First-principles data

Crystal, Space group, System, Theory, Remark, Top optical phonon [cm⁻¹], expt.
PbSi₇C₈, P3m1, -, GFN1-xTB (tight binding), without LO-TO splitting, 888, -
Ti₃CaBa₂O₉, P4/mmm, -, MACE-MPA-0+D3(BJ) (machine-learned potential), without LO-TO splitting, 832, -
Ge₃C, P3m1, -, GFN1-xTB (tight binding), without LO-TO splitting, 580, -
PtNiSi, F-43m, -, LDA, without LO-TO splitting, 291, -
Co5Pt3SiGe3, P3m1, -, MACE-MPA-0 (machine-learned potential), without LO-TO splitting, 315, -
Ga3AlN4, P3m1, -, PBEsol, without LO-TO splitting, 756, -
B1 caesium iodide, -, +3% biaxial strain parallel to (001), LAK, without LO-TO splitting, 75, unstrained CsI (Pm-3m): highest zone-centre phonon 63.71 cm⁻¹ (measured phonon dispersion)
purple gold (AuAl₂), -, uniaxially strained by +1.5% along [001], EAM (force field), without LO-TO splitting, 196, -